DFT results

TiO2-II in Pbcn, -2.4% biaxial strain in the (010) plane
functional: PBEsol
lattice constant a: 4.432 Å
lattice constant b: 5.642 Å
lattice constant c: 4.769 Å
volumetric mass density: 4.449 g/cm3
average nearest-neighbor distance: 1.856 Å
d_min(Ti–first shell): 1.856 Å
experimental value: TiO2 (Pbcn): a = 4.531, b = 5.501, c = 4.906 Å (powder, on the paper's own axes); unstrained TiO2 (α-PbO2 type, orthorhombic, Pbcn): density 4350 kg/m³ (theoretical (X-ray) density)

Ti₂NbPt in Fm-3m
functional: PBEsol
single-crystal elastic constant C44: 65.45 GPa
Poisson's ratio (Hill): 0.324
speed of sound (longitudinal, polycrystalline): 5.293 km/s
isotropic aggregate VS: 2.703 km/s
θD from elastic constants: 361.6 K